{"compound": "KBiO2", "space_group": "C2/c", "system": "+2% biaxial strain in the (010) plane", "method": "DFT-r2SCAN", "strain energy per atom [meV/atom]": 4.539, "average in-plane stress (tensile positive) [GPa]": 1.884}
{"compound": "BaCdO2", "space_group": "P3121", "system": "on the lattice of BaZnO2", "method": "HISS", "computed minimum direct band gap [eV]": 3.963}
{"compound": "rubidium silver thorium oxide Rb2Ag2ThO4", "space_group": "C2/m, No. 12", "method": "r²SCAN+D4", "effective mass of electrons [mₑ]": 0.61}
{"compound": "potassium niobium sulfide K3NbS4", "space_group": "I-43m, No. 217", "method": "AM05", "computed energy band gap [eV]": 2.20}
{"compound": "CaNiRuGe2", "space_group": "I-4m2", "method": "MACE-MPA-0 (machine-learned potential)", "volume per atom [Å³ per atom]": 17.6}
{"compound": "FrBe2BO3F2", "space_group": "R32", "system": "+1% biaxial strain in the (0001) plane", "method": "DFT-r2SCAN", "lattice strain perpendicular to the (0001) planes [%]": -1.094}
{"compound": "α-AgGaO2", "space_group": "R-3m", "method": "DFT (LDA)", "volume per atom [Å³ per atom]": 11.6, "experimental value": "AgGaO2 (Pna21): volume 13.59 Å³/atom (293 K, diffraction)"}
{"compound": "aluminum scandium indium nitride AlScIn2N4", "space_group": "Cm, No. 8", "method": "DFT-PBEsol", "computed energy band gap [eV]": 1.60}
{"compound": "Ti3Zr intermetallic", "space_group": "Cmmm, No. 65", "method": "PET-OMat-S (machine-learned potential)", "volume per atom [Å³ per atom]": 18.8}
{"compound": "WTiSi4", "space_group": "P4/nmm", "method": "DFT (LDA)", "DOS near EF (about ±0.4 eV) [states/eV per atom]": 0.391}
{"compound": "hafnium niobium nitride HfNb2N3", "space_group": "P-6m2, No. 187", "method": "DFT-r2SCAN", "volume per atom [Å³ per atom]": 11.0}
{"compound": "Mn2B", "space_group": "I4/mcm", "method": "DFT (LDA)", "volume per atom [Å³ per atom]": 8.3, "experimental value": "volume 9.29 Å³/atom (diffraction)"}
{"compound": "magnesium cadmium tin phosphide MgCdSn2P4", "space_group": "I-4, No. 82", "method": "PET-OMat-S (machine-learned potential)", "incompressibility [GPa]": 55}
{"compound": "CaMg2NAs", "space_group": "P4/mmm", "method": "DFT-HSE06", "E_form [eV per atom]": -0.92}
{"compound": "CuAuAg4 intermetallic", "space_group": "C2/m, No. 12", "method": "DFT-HSE06", "volume per atom [Å³ per atom]": 16.8}
{"compound": "Hg5CdS4Te2", "space_group": "P3m1, No. 156", "method": "SOGGA", "volume per atom [Å³ per atom]": 27.8}
{"compound": "FrKF2", "space_group": "R-3m", "method": "HSE06+BSE", "binding energy of the first direct exciton [eV]": 0.960, "E_opt (first bright exciton) [eV]": 6.068, "refractive index n at 589 nm with electron-hole interaction": 1.605}
{"compound": "PbLi2GeS4", "space_group": "I-42m, No. 121", "system": "+2.4% uniaxial strain along [001]", "method": "DFT-r2SCAN", "mean lateral strain ε_lat [%]": -0.705}
{"compound": "cesium rubidium calcium arsenide CsRbCa2As2", "space_group": "P4mm, No. 99", "method": "MACE-MPA-0 (machine-learned potential)", "C44 [GPa]": 6.84, "Hill-averaged Poisson ratio": 0.293, "polycrystalline longitudinal sound velocity [km s⁻¹]": 3.228, "transverse acoustic velocity vT in polycrystalline form [km s⁻¹]": 1.746, "θD from the mean sound velocity [K]": 176.2}
{"compound": "titanium platinum silicide TiPtSi", "space_group": "P6_3mc, No. 186", "method": "PET-OMAD-S (machine-learned potential)", "θD from the mean sound velocity [K]": 341.5}
{"compound": "silver copper germanide AgCu6Ge", "space_group": "P-6m2, No. 187", "method": "HISS", "computed energy band gap [eV]": 0.00}
{"compound": "magnesium zinc cadmium selenide Mg2ZnCd3Se6", "space_group": "P1, No. 1", "method": "DFT-r2SCAN", "incompressibility [GPa]": 52}
{"compound": "NbTe2H", "space_group": "R3m, No. 160", "method": "SOGGA", "computed energy band gap [eV]": 0.87}
{"compound": "L21 Co2MnSi", "system": "+0.5% biaxial strain in the (001) plane", "method": "DFT (LDA)", "DOS near EF (about ±0.2 eV) [states/eV per atom]": 0.353, "Fermi-surface average of vF [10⁵ m/s]": 4.522, "spin polarization near the Fermi level [%]": 74.49, "maximum site-projected spin moment [μ_B]": 2.820, "experimental value": "unstrained Co2MnSi (L21, Fm-3m): ordered moment 3.6 μB (for Mn)"}
{"compound": "Ba4TeSe3", "space_group": "R-3m", "method": "PET-OMat-S+D3(BJ) (machine-learned potential)", "volume per atom [Å³ per atom]": 37.7}
{"compound": "tin cadmium telluride SnCdTe2", "space_group": "P3m1, No. 156", "method": "rVV10", "remark": "without LO-TO splitting", "ω_max(Γ) [1/cm]": 159}
{"compound": "molybdenum carbide MoC", "space_group": "Cmcm, No. 63", "system": "at 12 GPa", "method": "vdW-DF2", "remark": "without LO-TO splitting", "ω_max(Γ) [1/cm]": 517}
{"compound": "SiGe", "space_group": "P63mc", "method": "GFN1-xTB (tight binding)", "remark": "without LO-TO splitting", "ω_max(Γ) [1/cm]": 333, "experimental value": "Si0.5Ge0.5 (diamond-type random alloy, Fd-3m): highest zone-centre phonon 490 cm⁻¹ (film, 300 K, Raman scattering)"}
{"compound": "CdZn4S2Te3", "space_group": "Cm, No. 8", "method": "PBEsol+D3", "E_form [eV per atom]": -0.43}
{"compound": "magnesium tin chloride MgSnCl6", "space_group": "R-3, No. 148", "method": "DFT-r2SCAN", "effective mass of electrons [mₑ]": 0.78}
{"compound": "rubidium magnesium antimonide RbMg4Sb3", "space_group": "P4/mmm, No. 123", "method": "vdW-DF2", "directionally averaged hole effective mass (harmonic mean) [mₑ]": 0.620, "shear modulus (VRH average) [GPa]": 8.87, "Young's modulus (Voigt–Reuss–Hill average) [GPa]": 23.25, "C11 [GPa]": 55.67, "C12 [GPa]": 6.33}
{"compound": "B2NP", "space_group": "P-4m2, No. 115", "method": "PET-OMAD-S (machine-learned potential)", "incompressibility [GPa]": 234}